DFT results

| crystal | symmetry | case | method | remark | result | measured |
|---|---|---|---|---|---|---|
| PdNiSn2 | Pmn2_1, orthorhombic | - | DFT-PBE | doubtful: it includes the strain energy of another functional's geometry | formation energy -0.31 eV per atom | - |
| In4Al2N4AsP | Cm | - | DFT (r2SCAN) | - | lattice constant a 13.24 Å; lattice constant b 3.694 Å; lattice constant c 8.759 Å; density 5.432 g/cm³; mean distance to the nearest neighbour 2.089 Å; β of the conventional cell 105.5 ° | - |
| PbSnPAs | R3m, rhombohedral | - | DFT (LDA) | - | volume 28.3 Å³ per atom | - |
| ordered MoSe0.5S1.5 | - | two-dimensional structure, uniaxially strained by -1.6% along a shortest lattice vector | HSE06@PBE | - | calculated smallest direct gap 2.272 eV | - |
| ordered InGa0.5Al0.5S3 | R3, rhombohedral | - | MACE-MPA-0 (machine-learned potential) | - | lowest optical phonon at the zone centre (negative if imaginary) 67.85 cm⁻¹ | - |
| SrGa2 | P6/mmm | -4.5% uniaxial strain along [1-100], other dimensions held | DFT-PBEsol | - | lowest optical phonon at the zone centre (negative if imaginary) 67.24 cm⁻¹ | - |
| CoPd2Ni | P4/mmm | - | DFT (LDA) | - | density of states within about 0.2 eV of the Fermi level 1.591 states/eV per atom; spin polarisation near the Fermi level -79.15 %; largest spin moment on one atom 1.921 μB | - |
| Ag3Cu3Sn2 | Pmm2, orthorhombic | biaxially strained by -1% in the (001) plane | DFT (r2SCAN) | - | volume 16.5 Å³ per atom | - |
| AlGaO3 | R-3 | - | DFT-PBEsol | - | hole mass (harmonic mean over directions) 1.610 m_e | - |
| MoNbS4 | P-6m2, hexagonal | biaxially strained by +1.2% in the (0001) plane | RPBE | - | calculated band gap 0.00 eV | - |
| CsN3 | P4/mmm | - | DFT-PBEsol | - | bulk modulus 18 GPa | CsN3 (I4/mcm): bulk modulus 18 GPa |
| Hf9Mn4B | P6_3/mmc, hexagonal | - | DFT-PBE | - | largest spin moment on one atom 0.930 μB | - |
| YCoS3 | Pm-3m, cubic | - | DFT-PBE | - | density of states within about 0.2 eV of the Fermi level 1.067 states/eV per atom | - |
| ordered CdS0.5Se0.5 | Cm, monoclinic | biaxially strained by +0.5% in the (100) plane | DFT-PBE | - | mean electron effective mass 0.09 electron masses | - |
| ordered AlP0.5As0.5 | R3m, rhombohedral | biaxially strained by +2.4% in the (0001) plane | DFT-PBEsol | - | volume 22.4 Å³ per atom | - |
| TiHfCN | P4/mmm, tetragonal | biaxially strained by +1% in the (001) plane | PET-OMAD-S (machine-learned potential) | - | volume 10.9 Å³ per atom | - |
| HfNb2N3 | I4/mmm, tetragonal | under uniaxial strain of +1% in the [001] direction | DFT-PBEsol | - | mean transverse strain -0.135 % | - |
| ordered Ta1.5Nb1.5C2N | Pm, monoclinic | under uniaxial strain of +4.5% in the [001] direction | DFT (r2SCAN) | - | density of states within about 0.4 eV of the Fermi level 0.435 states/eV per atom; energy relative to the unstrained cell 20.44 meV/atom; uniaxial stress, positive in tension 12.31 GPa | - |
| Zr2N2O | I4/mmm | at 1.5 GPa | GW (G₀W₀@PBEsol) | - | calculated band gap 2.72 eV | - |
| ScInN2 | P4/mmm | -0.5% uniaxial strain along [001] | GW (G₀W₀@PBE) | - | calculated band gap 1.41 eV | - |
| SnGeSi2O8 | P3 | - | HSE06@PBE | - | calculated smallest direct gap 5.413 eV | - |
| Sc2AlN3 | P-3m1, trigonal | - | SevenNet-l3i5 (machine-learned potential) | without LO-TO splitting | highest zone-center phonon frequency 784 cm⁻¹ | - |
| Ge3Si | P3m1 | - | DFT (LDA) | without LO-TO splitting | highest zone-center phonon frequency 406 cm⁻¹ | - |
| cubic SrTiO3 | - | uniaxial strain ∥ [001]: -1.5%, transverse dimensions constant | PET-OMat-S (machine-learned potential) | without LO-TO splitting | highest zone-center phonon frequency 538 cm⁻¹ | unstrained SrTiO3 (cubic perovskite, Pm-3m): highest zone-centre phonon 546 cm⁻¹ (earlier experimental reports) |
| Pt3Mg3ZnSn | Pmm2, orthorhombic | - | DFT (LDA) | - | volume 16.2 Å³ per atom | - |
| ScAl3C3 | P6_3/mmc, hexagonal | under uniaxial strain of +1% in the [0001] direction | DFT (LDA) | - | volume 11.2 Å³ per atom | unstrained ScAl3C3 (P63/mmc): volume 11.68 Å³/atom (diffraction) |
| MnO | R-3m, rhombohedral | biaxially strained by -1.5% in the (0001) plane | DFT-PBE | - | largest spin moment on one atom 4.213 μB | unstrained MnO (R-3m): ordered moment 4.61 μB (for Mn, 2 K, neutron powder diffraction) |
| ThIr2Si2 | P4/nmm, tetragonal | - | DFT-PBEsol | - | lowest optical phonon at the zone centre (negative if imaginary) 79.22 cm⁻¹ | - |
| HfSe2 | P6_3/mmc, hexagonal | - | DFT (LDA) | - | lowest optical phonon at the zone centre (negative if imaginary) 19.83 cm⁻¹ | - |
| TlAlPAs | P3m1, trigonal | - | PET-OMAD-S (machine-learned potential) | - | volume 24.8 Å³ per atom | - |
| KLaNb2O6 | P4/mmm, tetragonal | - | hybrid DFT (HSE06) | - | calculated band gap 0.00 eV | - |
| Cu2CdMnCl6 | R3, rhombohedral | - | MACE-MPA-0 (machine-learned potential) | doubtful: it relaxed to a cell whose proportions differ from the given one's by over 8%; without LO-TO splitting | highest zone-center phonon frequency 247 cm⁻¹ | - |